Simulation summary

InBiS2 [C2/m], at 8 GPa / HSE / calculated energy gap: 0.00 eV
monoclinic Pb$_5$SnS$_6$ [C2/m, no. 12] / r²SCAN / calculated energy gap: 0.41 eV
tetragonal Pb$_4$ZnTeSe$_4$ [I4/m, no. 87] / GFN1-xTB (tight binding) / volume per atom: 26.5 Å3/atom
Mg3Zn2 [Immm] / SCAN / N(E) within ~0.4 eV of E$_F$: 0.309 states/eV per atom
In4N3P [P3m1] / r²SCAN-L / calculated energy gap: 0.00 eV
triclinic Zn$_9$Al$_2$Ga [P$\bar{1}$, no. 2] / GGA-PBEsol / average distance d$_{avg}$ from Ga to the 12 nearest atoms: 2.783 angstrom
cubic TiOs$_2$Sn [Fm$\bar{3}$m, no. 225] / SevenNet-l3i5 (machine-learned potential) / lowest q = 0 optical phonon frequency ν$_{opt}$ (minus sign if imaginary): 88.15 cm^-1
Cu3AsS4 [I-42m], +3% uniaxial strain along [100], other dimensions held / HSE03 (remark: doubtful) / calculated energy gap: 0.92 eV; vs experiment: unstrained Cu3AsS4 (I-42m): band gap = 1.2 eV
In4AlPAs4 [I-4m2], on the lattice of In4AlPSb4 / HSE / calculated energy gap: 0.00 eV
tetragonal AlHf$_4$N$_4$ [I4/m, no. 87] / r²SCAN-L / volume per atom: 12.2 Å3/atom
monoclinic OsRuP$_4$ [P2/m, no. 10] / r²SCAN / ΔH$_f$: -0.65 eV/atom
Ga2AlNAs2 [Cm] / MS-PBEl / N(E) within ~0.2 eV of E$_F$: 0.020 states/eV per atom